Computed values

crystal; symmetry; system; lab value; functional; remark; result
4H-SiC; P6_3mc, #186; started as P63mc (form 1); SiC (cubic, F-43m): smallest direct gap 6.0 eV (300 K); PBE; -; calculated lowest direct band-gap energy E_dir 3.340 eV
Ge2N2Te; -; sheet; -; PBEsol; -; workfunction 5.28 eV
MgAl3; Cmmm, #65; -; -; WC; -; atomic volume 17.7 Å³ per atom
GaAl2P3; C222; -3% biaxial strain in the (010) plane; -; GFN1-xTB (tight binding); -; atomic volume 21.0 Å³ per atom
Ti2CrN3; P-3m1, #164; on the lattice of Ti2MoN3; -; WC; -; total magnetic moment per atom 0.38 Bohr magnetons per atom
GeTe; Pnma, #62; -; GeTe (Fm-3m): volume 26.81 Å³/atom (diffraction); rVV10; -; atomic volume 29.1 Å³ per atom
CdC2Se2; Pc, #7; -; -; PET-OMAD-S (machine-learned potential); -; ΔHf 0.84 eV atom⁻¹
ZrCu; Pm-3m, #221; -; ZrCu (amorphous): Poisson's ratio 0.39 (ultrasonic velocity), transverse speed of sound 1.98 km/s (ultrasonic velocity), Debye temperature 231 K; PBEsol; -; "stiffness matrix element C44 48.55 GPa; Poisson's ratio νH in the Hill approximation 0.396; longitudinal wave speed cL in a polycrystal 4.689 km/s; transverse sound velocity vt of the polycrystalline aggregate 1.947 km/s; Debye temperature from elastic constants 256.1 K"
HfTiNb2C2N2; P3m1, #156; -1% uniaxial strain along [11-20]; -; CHGNet 0.3.0 (machine-learned potential); -; "E_strain 0.702 meV atom⁻¹; uniaxial stress (tension positive) -1.932 GPa"
wurtzite GaP; P6_3mc, #186; -; GaP (F-43m): shear modulus 55.3 GPa (isotropic average of measured elastic constants), Young's modulus 140 GPa; PBEsol; -; "modulus of rigidity (Hill average) 49.50 GPa; aggregate Young's modulus Y (VRH) 124.8 GPa; stiffness matrix element C11 159.1 GPa; stiffness matrix element C12 57.64 GPa; stiffness matrix element C13 40.68 GPa"
Ba3RuMnO7; I4mm, #107; -; -; r2SCAN; -; maximum atom-resolved spin moment 3.430 μB
Ga4TeSe3; P3m1, #156; -1.2% uniaxial strain along [11-20]; -; PBE+rVV10L; -; effective mass of electrons 0.09 m_0
Sn5ZnO6; Pm, #6; -; -; r²SCAN+D3(BJ); -; "cell length a 6.059 angstrom; b 3.842 angstrom; c 8.929 angstrom; volumetric mass density 6.060 g/cc; average distance from each atom to its closest neighbor 2.131 angstrom; cell angle beta (conventional cell) 95.62 °"
Ti2SiGe; C2/m; -; -; PBEsol; -; "D(E) averaged from about 0.2 eV below to about 0.2 eV above EF 0.592 states/eV per atom; average Fermi velocity 3.707 10⁵ m/s"
CoAg2Cu; Ama2, #40; -2% uniaxial strain along [010]; -; PBEsol; -; "longest Cu–X distance (X = first-shell neighbor) 2.935 angstrom; ⟨ε⊥⟩ 0.765 %"
Ge2N2O; Cmc21; +1.5% biaxial strain in the (001) plane; Ge2N2O (Cmc21): a = 9.312, b = 5.755, c = 5.105 Å (diffraction, on the paper's own axes); PBE; -; "cell length a 9.601 angstrom; b 5.937 angstrom; c 5.176 angstrom; volumetric mass density 4.261 g/cc; average distance from each atom to its closest neighbor 1.820 angstrom; shortest O–neighbor distance in the first coordination shell 1.799 angstrom"
face-centered cubic Sn; -; -; -; PW91; -; D(E) averaged from about 0.4 eV below to about 0.4 eV above EF 0.545 states/eV per atom
GaAlP2; P3m1, #156; at 0.5 GPa; -; PBEsol; -; "cell length a 3.837 angstrom; c 6.316 angstrom; volumetric mass density 3.271 g/cc; average distance from each atom to its closest neighbor 2.353 angstrom; shortest P–neighbor distance in the first coordination shell 2.352 angstrom; longest P–X distance (X = first-shell neighbor) 2.369 angstrom"
CdSnO3; R32; -; -; r2SCAN; -; atomic volume 12.9 Å³ per atom
Pt6Si2Ge; P-6, #174; -; -; PET-OMat-S (machine-learned potential); -; bulk modulus B0 193 GPa
SnBrI; P3m1, #156; -; -; rev-vdW-DF2; -; calculated electronic band gap 1.84 eV
TiS2; P-3m1, #164; +2.25% uniaxial strain along [11-20]; unstrained TiS2 (C6 (CdI2 type), P-3m1): optical gap 0.7 eV (298 K, near-stoichiometric, slightly Ti-rich); PBE+D3(BJ); -; calculated electronic band gap 0.00 eV
TiMo3N2; Imm2, #44; +1% biaxial strain in the (001) plane; -; LDA; -; "D(E) averaged from about 0.2 eV below to about 0.2 eV above EF 0.379 states/eV per atom; E_strain 4.587 meV atom⁻¹; mean in-plane stress σ∥ (positive = tensile) 6.247 GPa"
CuPt-ordered Ga2PAs; -; on the lattice of Al2PAs; -; GFN1-xTB (tight binding); without LO-TO splitting; highest-frequency Γ mode without LO–TO splitting 347 cm⁻¹